Calculations on HgS (P63mc) (+1.5% biaxial strain in the (0001) plane) with PET-MAD-S 1.6 (machine-learned potential) (remark: without LO-TO splitting) yield a top zone-centre optical mode of 269 cm⁻¹. As measured, unstrained HgS (P3121) has a highest zone-centre phonon of 342 cm⁻¹ (Raman and infrared spectroscopy). With DFT (PBE), we obtain for InP (-2% biaxial strain parallel to (001)) (remark: without LO-TO splitting) a top zone-centre optical mode of 293 cm⁻¹. When InP (F-43m) is measured, the highest zone-centre phonon is 304 cm⁻¹ (at room temperature, by Raman scattering, on a single crystal). With DFT (PBE), we obtain for willemite-II Si3N4 (I-43d) (+3% biaxial strain in the (001) plane) (remark: without LO-TO splitting) a top zone-centre optical mode of 874 cm⁻¹. Measurements on unstrained Si3N4 (P63/m) find a highest zone-centre phonon of 1047 cm⁻¹ (Raman). Calculations on 1T-NbSe2 (-1% biaxial strain parallel to (0001)) with GFN1-xTB (tight binding) (remark: without LO-TO splitting) yield a top zone-centre optical mode of 280 cm⁻¹. Calculations on β-AlCo with DFT (PBE) (remark: without LO-TO splitting) yield a top zone-centre optical mode of 327 cm⁻¹. Calculations on In2ScLaO6 (P-6m2, no. 187) with DFT (PBE) (remark: without LO-TO splitting) yield a top zone-centre optical mode of 598 cm⁻¹. Calculations on AgNiPdSn (Amm2) with PET-OMat-S (machine-learned potential) (remark: without LO-TO splitting) yield a top zone-centre optical mode of 205 cm⁻¹. Calculations on Al2NP (P3m1, no. 156) with PET-OMat-S (machine-learned potential) (remark: without LO-TO splitting) yield a top zone-centre optical mode of 626 cm⁻¹. Calculations on In2Cu (Fm-3m) (-0.8% uniaxial strain along [001]) with DFT-LDA (remark: without LO-TO splitting) yield a top zone-centre optical mode of 166 cm⁻¹. With PET-OMAD-S (machine-learned potential), we obtain for LiMoSe2 (R-3m, no. 166) (remark: without LO-TO splitting) a top zone-centre optical mode of 319 cm⁻¹. Calculations on Cu2GeO4 (I-42m, no. 121) with SevenNet-l3i5 (machine-learned potential) (remark: doubtful: it relaxed to a cell whose proportions differ from the given one's by over 8%; without LO-TO splitting) yield a top zone-centre optical mode of 641 cm⁻¹. Calculations on CoAu3 (Pm-3m, no. 221) with EAM (force field) (remark: not the ground state; without LO-TO splitting) yield a top zone-centre optical mode of 161 cm⁻¹. With rigid-ion Morse (force field), we obtain for NiO (Fm-3m, no. 225) (at p = 20 GPa) (remark: without LO-TO splitting) a top zone-centre optical mode of 453 cm⁻¹. In the lab, NiO (Fm-3m) shows a highest zone-centre phonon of 399 cm⁻¹ (at room temperature, by infrared reflectivity, on a single crystal). Calculations on In7Sn (P-6m2, no. 187) with PET-MAD-S 1.6 (machine-learned potential) (remark: without LO-TO splitting) yield a top zone-centre optical mode of 112 cm⁻¹. With PET-OMat-S+D3(BJ) (machine-learned potential), we obtain for CaMgSi (Pnma) (remark: without LO-TO splitting) a top zone-centre optical mode of 308 cm⁻¹. With DFT (PBE), we obtain for LiPtCd2 (Fm-3m, no. 225) (keeping the LiPtIn2 lattice) (remark: without LO-TO splitting) a top zone-centre optical mode of 280 cm⁻¹. Calculations on spinel Co3Se4 with MACE-MPA-0 (machine-learned potential) (remark: without LO-TO splitting) yield a top zone-centre optical mode of 251 cm⁻¹. With DFT (PBEsol), we obtain for Mg3CdF8 (Pmmm) (remark: without LO-TO splitting) a top zone-centre optical mode of 566 cm⁻¹. Calculations on MnFe2Pd2Ni7 (P4mm) with PET-OMat-S (machine-learned potential) (remark: without LO-TO splitting) yield a top zone-centre optical mode of 272 cm⁻¹. Calculations on AlInC3N6 (R3c, no. 161) with MACE-MPA-0 (machine-learned potential) (remark: without LO-TO splitting) yield a top zone-centre optical mode of 2295 cm⁻¹. With GFN1-xTB (tight binding), we obtain for TiO2 (P3_221, no. 154) (+1.6% biaxial strain parallel to (0001)) (remark: without LO-TO splitting) a top zone-centre optical mode of 825 cm⁻¹. When unstrained TiO2 (rutile, P42/mnm) is measured, the highest zone-centre phonon is 826 cm⁻¹ (B2g, highest Raman-active mode). Calculations on ordered Ta0.5Nb0.5C (P4/mmm, no. 123) with MACE-MPA-0 (machine-learned potential) (remark: without LO-TO splitting) yield a top zone-centre optical mode of 538 cm⁻¹. With DFT-LDA, we obtain for HgBa2CuO4 (P4/mmm, no. 123) (+1.5% biaxial strain parallel to (001)) (remark: without LO-TO splitting) a top zone-centre optical mode of 628 cm⁻¹. With PET-MAD-S 1.6 (machine-learned potential), we obtain for SnGeSi6 (R3m) (at 2 GPa) (remark: without LO-TO splitting) a top zone-centre optical mode of 492 cm⁻¹. Calculations on Cr2Nb3N5 (P-6m2, no. 187) with PET-OMat-S (machine-learned potential) (remark: without LO-TO splitting) yield a top zone-centre optical mode of 657 cm⁻¹. With PET-OMat-S (machine-learned potential), we obtain for Al6PAs5 (Pm, no. 6) (remark: without LO-TO splitting) a top zone-centre optical mode of 406 cm⁻¹. With MACE-MPA-0 (machine-learned potential), we obtain for PbSrHfSnO6 (Pmmm, no. 47) (at p = 9 GPa) (remark: without LO-TO splitting) a top zone-centre optical mode of 838 cm⁻¹. With DFT (PBE), we obtain for ZnCl2 (P4_2/mnm, no. 136) (remark: without LO-TO splitting) a top zone-centre optical mode of 285 cm⁻¹. Calculations on trigonal Se (-1.6% biaxial strain parallel to (0001)) with PBE+D3(BJ) (remark: without LO-TO splitting) yield a top zone-centre optical mode of 200 cm⁻¹. In experiments on unstrained Se (trigonal, P3121), the highest zone-centre phonon is 237 cm⁻¹ (A1 Raman). With WC, we obtain for AgCuSn2 (Pnnm, no. 58) (remark: without LO-TO splitting) a top zone-centre optical mode of 231 cm⁻¹. Calculations on wurtzite SiGe (P63mc) with r2SCAN meta-GGA (remark: without LO-TO splitting) yield a top zone-centre optical mode of 413 cm⁻¹. In experiments on Si0.5Ge0.5 (diamond-type random alloy, Fd-3m), the highest zone-centre phonon is 490 cm⁻¹ (film, 300 K, Raman scattering). With DFT (PBEsol), we obtain for K2TaNbO6 (P4/mmm, no. 123) (under biaxial strain of +1% in the (110) plane, other dimensions fixed) (remark: without LO-TO splitting) a top zone-centre optical mode of 777 cm⁻¹.